Within r2SCAN, the (100) InPt2Ti2 surface (P4/mbm) (11.0 Å thick film) is found to have a DOS within ~0.2 eV of EF of 0.898 states/eV per atom. Within r2SCAN+SOC, the (100) TiZnZr4 surface (Cmmm) (10.8 Å thick film) is found to have a γ_surf of 1.62 J/m^2. Within r2SCAN, a N(C) center (site 1 of 3) in C3Nb2V2 (R3m) (sublattice concentration 1/12) is found to have a DOS within ~0.4 eV of EF of 0.530 states/eV per atom. CoCu4Ni3 (R3m) was studied in EAM (force field) (remark: without LO-TO splitting), where its highest phonon wavenumber at q = 0 (without LO–TO splitting) equals 304 1/cm. Ti8C3N4 (C2/m) was studied in r2SCAN, where its DOS within ~0.4 eV of EF equals 0.327 states/eV per atom. Bi3ScSe6 (P2_1/m) was studied in LDA, where its directionally averaged hole effective mass (harmonic mean) equals 0.833 m_0. Within LAK, a neutral W vacancy (next to 4 Ta, 1 V and 9 W) in TaVW4 (P4/mmm) (24-atom cell, from the pure elements) (remark: doubtful: it includes the strain energy of another functional's geometry) is found to have a formation enthalpy of 3.54 eV. A Hg(Al) center (site 2 of 6) in Al6CoCu2Ni3 (P4mm) (16.7% Hg doping) was studied in PBEsol, where its length of lattice vector a equals 2.912 Å, its unit cell dimension c equals 17.73 Å, its doped-site bond distance d_avg, averaged over the 14 nearest neighbours equals 2.847 Å and its change in average atomic volume equals 4.296 %. Within PBEsol, Al8Pt3Ru5 (Pm-3m) is found to have a G_Hill of 122.5 GPa, a Young's modulus (Voigt–Reuss–Hill average) of 310.0 GPa, a C11 of 376.6 GPa, a C12 of 142.2 GPa, a C44 of 126.1 GPa and a RuAl–PtAl mixing energy (Pm-3m endmembers as reference) of -129.6 meV per atom. Within r2SCAN, a Mg(Na) center in Br4InK2Na (P2/m) (sublattice concentration 1/4) is found to have a length of lattice vector a of 7.709 Å, a length of lattice vector b of 4.457 Å, a unit cell dimension c of 8.368 Å, a doped-site bond distance d_avg, averaged over the 6 nearest neighbours of 2.755 Å and a change in average atomic volume of -0.510 %. Within HSE06, a neutral Y vacancy in YMnAlS4 (Imma) (28-atom cell) (remark: not the ground state) is found to have a net μ_spin per cell of 17 Bohr magnetons and a maximum site-projected spin moment of 4.182 Bohr magnetons. Within r2SCAN, MoNTa (P4/nmm) is found to have a length of lattice vector a of 3.077 Å and a unit cell dimension c of 7.815 Å. When it is measured, a = 3.081, c = 7.8 Å (diffraction). Within TASK, the (10-10) AlPtTh surface (P-62m) (6.2 Å thick film) is found to have a DOS within ~0.2 eV of EF of 0.849 states/eV per atom. Within r2SCAN, a Rh(Zr) center in ordered Zr0.5Ti0.5Se2 (P2/m) (sublattice concentration 1/4) (remark: doubtful: it includes the strain energy of another functional's geometry) is found to have a substitution energy of 3.65 eV. Within PET-OMat-S (machine-learned potential), a H(i)⁰ center in ordered La4Si0.5Ge2.5 (I-4) (28-atom cell, chemical potentials of the pure elements) is found to have a formation enthalpy of -0.32 eV. the (010) Fe2Pd5Pt2 surface (C2/m) (3.8 Å thick film) was studied in PBEsol, where its DOS within ~0.2 eV of EF equals 1.062 states/eV per atom and its spin polarization near the Fermi level equals -24.56 %.